Task: estimate the HSE06, of the electrons alone, at long wavelengths result for delafossite AgAlO2 (R-3m).
Answer: birefringence magnitude 0.100 and optical refractive index 2.206

Q: What does r²SCAN give for Cs2F4Yb (#139)?
A: The theoretical density is 5.48 g/cm3, the energy above the convex hull of competing phases is -5 meV per atom, the crystal binding energy relative to isolated atoms is 4.38 eV atom⁻¹ and the electronic DOS g(EF) is 0.43 per eV per atom.

Q: What does HSE06 give for Cs2O6S3 (#15)?
A: The theoretical band gap is 5.48 eV.

Q: What does r²SCAN give for GaPaRu2 (#225)?
A: The theoretical density is 12.23 g/cm3, the energy above the convex hull of competing phases is 108 meV per atom, the crystal binding energy relative to isolated atoms is 5.98 eV atom⁻¹ and the electronic DOS g(EF) is 0.38 per eV per atom.

Q: What does HSE06 give for boron orthophosphate (#13)?
A: The theoretical lowest direct bandgap is 9.38 eV.

Task: estimate the phonons alone in r²SCAN, at 300 K result for BSiV (#63).
Answer: r2SCAN electron mean free path at 300 K 19.4 nm

Task: estimate the r²SCAN result for GeLiNiRu (#129).
Answer: total magnetic moment per atom 0.00 μB per atom

Q: What does r²SCAN+D4 give for hafnium carbodiimide (#12) (remark: without LO-TO splitting)?
A: The top zone-centre optical mode is 2121 1/cm.

Q: What does r²SCAN give for PbBr2 (P-3m1)?
A: The lightest principal electron mass is 0.34 m₀, the heaviest principal electron mass is 1.34 m₀, the electron density-of-states effective mass is 0.51 m₀, the interband spacing to the next-higher band at the electron band edge is 1.57 eV, the minimum interband spacing to the next-higher band over near-edge electron states is 1.47 eV and the smallest principal effective mass of holes is 0.94 m₀.

Q: What does HSE06 give for Ga2Se3 (C222)?
A: The theoretical band gap is 1.67 eV.
In the lab, Ga2Se3 (Cc) shows a band gap of 2.28 eV (optical absorption edge).

Q: What does r²SCAN+rVV10 give for AuCl2Rb (#121)?
A: The theoretical band gap is 2.88 eV.

Task: estimate the r²SCAN+rVV10 result for ZrGeSb (P4/nmm).
Answer: total magnetic moment per atom 0.00 μB per atom

Task: estimate the r²SCAN result for BHf3N (#166).
Answer: total magnetic moment per atom 0.00 μB per atom

Q: What does r²SCAN give for ThPd2 (Cmcm)?
A: The theoretical density is 11.88 g/cm3, the energy above the convex hull of competing phases is 30 meV per atom, the crystal binding energy relative to isolated atoms is 5.60 eV atom⁻¹ and the electronic DOS g(EF) is 0.59 per eV per atom.

Q: What does r²SCAN+rVV10, averaged at 300 K give for Cs2I6SbTl (#87)?
A: The mean hole effective mass mh* is 0.16 m₀.

Task: estimate the r²SCAN+D4 result for CCl2NSSc (#2).
Answer: V/N 23.2 Å^3/atom